Ba4Ga4SnSe12 (P-421c): calculated and measured properties

Lattice constant c
- lab: 6.51 Å (153 K, diffraction)
- lab: 6.51 Å (tetragonal)
- calculated, rVV10: 6.547 Å
- calculated, HSEsol: 6.443 Å
- calculated, RPBE: 6.667 Å
- calculated, r2SCAN: 6.538 Å
- calculated, LDA: 6.333 Å
- calculated, BLYP: 6.703 Å
- calculated, PBEsol: 6.409 Å
- calculated, PBE0: 6.528 Å
- calculated, HSE06+D3: 6.396 Å
- calculated, revPBE+D3: 6.43 Å
- calculated, PBE: 6.549 Å
- calculated, HSE06: 6.515 Å
- calculated, r²SCAN0: 6.526 Å
- calculated, BEEF-vdW: 6.605 Å

Lattice constant a
- lab: 13.607 Å (tetragonal)
- lab: 13.607 Å (153 K, diffraction)
- calculated, HSE06: 13.81 Å
- calculated, r2SCAN: 13.78 Å
- calculated, PBEsol: 13.62 Å
- calculated, HSE06+D3: 13.49 Å
- calculated, LDA: 13.45 Å
- calculated, optB86b-vdW: 13.71 Å
- calculated, BLYP: 14.27 Å
- calculated, MS2: 13.77 Å
- calculated, r²SCAN+D4: 13.7 Å
- calculated, revPBE+D3: 13.58 Å
- calculated, PBE: 13.93 Å
- calculated, vdW-DF3-opt2: 13.69 Å
- calculated, vdW-DF2: 14.24 Å
- calculated, r²SCAN0: 13.73 Å

Density
- lab: 5.221 g/cm³ (tetragonal, calculated from X-ray cell)
- calculated, r²SCAN+rVV10: 5.2 g/cm³